DFT results

| compound | symmetry | case | functional | remark | result | observed |
|---|---|---|---|---|---|---|
| AgGaBr4 | Cmcm | - | MACE-MPA-0+D3(BJ) (machine-learned potential) | - | maximum phonon frequency at Γ (simulation cell) 261.1 cm⁻¹ | - |
| Ti2CSi | P2_1/m, #11 | - | GGA-PBE | - | minimum nearest-neighbour distance 2.092 angstrom | - |
| MoW6(110) | C2/m, #12 | slab thickness = 13.0 Å | GGA-PBE | - | D(E) averaged from about 0.2 eV below to about 0.2 eV above E_F 0.661 states/eV per atom | - |
| SnCdSb2(11-20) | R3m, #160 | slab thickness = 4.7 Å | GGA-PBE | - | theoretical band gap E_g 0.71 eV | - |
| PaSO | F-43m, #216 | - | r2SCAN+SOC | - | D(E) averaged from about 0.4 eV below to about 0.4 eV above E_F 1.069 states/eV per atom | - |
| WMoRu6 | P-6m2 | neutral Ru vacancy (site 2 of 2), 24-atom cell, from the pure elements | GGA-PBEsol | - | defect formation enthalpy ΔH_f 3.00 eV | - |
| GeSi2N4 | Cc, #9 | neutral N monovacancy (site 1 of 4), 28-atom simulation cell, with respect to the elemental phases | MACE-MPA-0 (machine-learned potential) | - | defect formation enthalpy ΔH_f 3.28 eV | - |
| Ni4GeSi | Pmn21 | (100) surface, 3.7 Å film | r2SCAN+SOC | doubtful: it includes the strain energy of another functional's geometry | surface formation energy 1.91 J/m² | - |
| AlGa | C2/m, #12 | neutral Ga monovacancy, 36-atom simulation cell | GGA-PBEsol | - | average nearest-neighbor outward relaxation at the defect site -0.076 angstrom; maximum host-atom displacement 0.167 angstrom | - |
| Al2Ti2CN | Imm2, #44 | - | PET-MAD-S 1.6 (machine-learned potential) | - | formation energy per atom -0.68 eV/atom | - |
| InScY2N4 | Cm, #8 | - | MACE-MPA-0 (machine-learned potential) | without LO-TO splitting | maximum zone-center phonon frequency (no LO-TO splitting) 564 cm⁻¹ | - |
| Al2In3P2As3 | Cm, #8 | neutral As monovacancy (site 2 of 3), 30-atom simulation cell | r2SCAN+D4 | doubtful | total magnetic moment per cell 0.333 Bohr magnetons; maximum local spin moment 0.034 Bohr magnetons | - |
| InAgCs2Cl6 double perovskite | - | - | GGA-PBE | - | atomic volume 30.2 Å3/atom | volume = 28.68 Å³/atom (213 K, diffraction) |
| Ag5HgSn2 | Pm | - | PET-OMat-S (machine-learned potential) | - | formation energy per atom 0.02 eV/atom | - |
| PtZrGe2(100) | Pmn2_1, #31 | slab thickness = 8.2 Å | MS2 | - | D(E) averaged from about 0.2 eV below to about 0.2 eV above E_F 0.506 states/eV per atom | - |
| SrCu2Ga | R-3m | - | r2SCAN+rVV10 | - | D(E) averaged from about 0.4 eV below to about 0.4 eV above E_F 0.420 states/eV per atom | - |
| Ga2SeS | P3m1, #156 | freestanding sheet, 3 monolayers | PBE+D3(BJ) | doubtful | conduction band minimum below the vacuum level 3.77 eV | - |
| Zr3Si3N8 | Pm, #6 | - | GGA-PBEsol | - | maximum phonon frequency at Γ (simulation cell) 992.9 cm⁻¹ | - |
| TiHfN(010) | Cmmm, #65 | slab thickness = 3.7 Å | GGA-PBE | - | D(E) averaged from about 0.2 eV below to about 0.2 eV above E_F 1.004 states/eV per atom | - |
| CoFe(110) | Pm-3m, #221 | slab thickness = 5.9 Å | GGA-PBEsol | - | average nearest-neighbour interatomic distance 2.386 angstrom; height difference between the highest and lowest nuclei in the film 3.989 angstrom; minimum nearest-neighbour distance 2.348 angstrom | - |
| scheelite-type WBaO4(001) | - | slab thickness = 12.9 Å | rSCAN | - | VBM depth below vacuum 7.31 eV | - |
| Al3Ga(100) | P2_1/m, #11 | slab thickness = 6.6 Å | GGA-PBE | - | surface formation energy 0.62 J/m² | - |
| In2AgRbBr8 | P-1, #2 | - | r²SCAN | - | mass per unit volume 4.647 g/cm^3; average nearest-neighbour interatomic distance 2.720 angstrom; a 6.895 angstrom; b lattice parameter 7.407 angstrom; lattice constant c 7.634 angstrom; average distance d_avg from Rb to the 6 nearest atoms 3.483 angstrom | - |
| LaKO2 | R-3m, #166 | neutral K monovacancy, 28-atom simulation cell | GGA-PBEsol | - | total magnetic moment per cell 0.999 Bohr magnetons; maximum local spin moment 0.081 Bohr magnetons | - |
| α-TiNI | Pmmn | sheet, 1 layer | PBE+rVV10L | doubtful: the k-mesh, or the interpolation on it, may be too coarse | work function φ 5.29 eV | - |
| AlInY3N5 | Imm2, #44 | - | SevenNet-l3i5 (machine-learned potential) | - | formation energy per atom -1.06 eV/atom | - |
| LiAsSe2 | C2/m, #12 | neutral Se monovacancy (6-fold site), 32-atom simulation cell, with respect to the elemental phases | PET-OMAD-S (machine-learned potential) | - | defect formation enthalpy ΔH_f 1.17 eV | - |
| ZrHfC2(11-20) | R-3m, #166 | slab thickness = 8.2 Å | GGA-PBEsol | - | surface formation energy 3.72 J/m² | - |
| Bi3SbTe6 | - | neutral Sb-on-Bi antisite (site 1 of 3) in a sheet, 20-atom cell | HSE | doubtful | conduction band minimum below the vacuum level 4.45 eV | - |
| Pb3InPd12 | Im-3m, #229 | - | DFT-LDA | - | mass per unit volume 13.17 g/cm^3; average nearest-neighbour interatomic distance 2.804 angstrom; a 7.979 angstrom; average distance d_avg from In to the 12 nearest atoms 2.800 angstrom; average distance d_avg from Pb to the 12 nearest atoms 2.828 angstrom | - |
| HfSnS2Se2 | Pm | - | HSE | - | theoretical E_g^dir 1.250 eV | - |
| TiCrC2 | R-3m | Ta substituting for Ti, 1 in 7 | GGA-PBEsol | - | D(E) averaged from about 0.4 eV below to about 0.4 eV above E_F 0.526 states/eV per atom | - |